Simulation summary

* YScN2 (P3m1, trigonal): DFT-PBEsol lattice parameter along the a axis 3.301 angstrom, c-axis lattice parameter 16.16 angstrom, density 5.289 g/cm3, mean nearest-neighbour distance 2.319 angstrom
* SnSSe (P3m1), +0.8% biaxial strain in the (0001) plane: PBE+D3(BJ) lattice parameter along the a axis 3.776 angstrom, c-axis lattice parameter 23.57 angstrom, density 5.243 g/cm3, mean nearest-neighbour distance 2.654 angstrom, smallest first-neighbour distance of tin 2.608 angstrom, maximum first-shell Sn–neighbour separation r_max 2.714 angstrom
* VSe2 (P-3m1), +2.25% biaxial strain in the (0001) plane: PBE+D3(BJ) lattice parameter along the a axis 3.367 angstrom, c-axis lattice parameter 5.865 angstrom, density 6.024 g/cm3, mean nearest-neighbour distance 2.483 angstrom, smallest first-neighbour distance of selenium 2.483 angstrom, maximum first-shell Se–neighbour separation r_max 2.483 angstrom [experiment: unstrained VSe2 (1T trigonal, P-3m1): a = 3.355, c = 6.108 Å (powder x-ray diffraction)]
* 4H-Ge (P63/mmc), +1.2% biaxial strain in the (0001) plane: DFT-PBE lattice parameter along the a axis 4.122 angstrom, c-axis lattice parameter 13.28 angstrom, density 4.936 g/cm3, mean nearest-neighbour distance 2.504 angstrom, smallest first-neighbour distance of germanium 2.493 angstrom, maximum first-shell Ge–neighbour separation r_max 2.519 angstrom [experiment: unstrained Ge (4-layer polytype, P63/mmc): a = 3.99, c = 13.107 Å (powder X-ray diffraction refinement); unstrained Ge (α, Fd-3m): density = 5.32 g/cm³]
* ZrPtS4 (C2/m, monoclinic), (100) plane strained biaxially by +0.75%: PBE+D3(BJ) lattice parameter along the a axis 12.54 angstrom, b-axis length 3.616 angstrom, c-axis lattice parameter 5.897 angstrom, density 5.662 g/cm3, mean nearest-neighbour distance 2.451 angstrom, smallest first-neighbour distance of sulfur 2.428 angstrom
* GaB2N2As (P3m1, trigonal), at p = 10 GPa: DFT-PBEsol lattice parameter along the a axis 3.022 angstrom, c-axis lattice parameter 7.477 angstrom, density 5.456 g/cm3, mean nearest-neighbour distance 1.747 angstrom, smallest first-neighbour distance of boron 1.528 angstrom, maximum first-shell B–neighbour separation r_max 2.020 angstrom
* lanthanum cobalt oxide (Imma, orthorhombic), spin-paired calculation: DFT-PBE lattice parameter along the a axis 5.383 angstrom, b-axis length 7.645 angstrom, c-axis lattice parameter 5.511 angstrom, density 7.200 g/cm3, mean nearest-neighbour distance 2.038 angstrom [experiment: LaCoO3 (R-3c): density = 7280 kg/m³ (298 K, from lattice constants)]
* orthorhombic TiNiSi (Pnma), +2% biaxial strain in the (001) plane: DFT-PBE lattice parameter along the a axis 6.282 angstrom, b-axis length 3.737 angstrom, c-axis lattice parameter 6.937 angstrom, density 5.492 g/cm3, mean nearest-neighbour distance 2.421 angstrom, smallest first-neighbour distance of nickel 2.322 angstrom [experiment: TiNiSi (Pnma): a = 6.139 Å (powder, Guinier X-ray diffraction, on the paper's own axes)]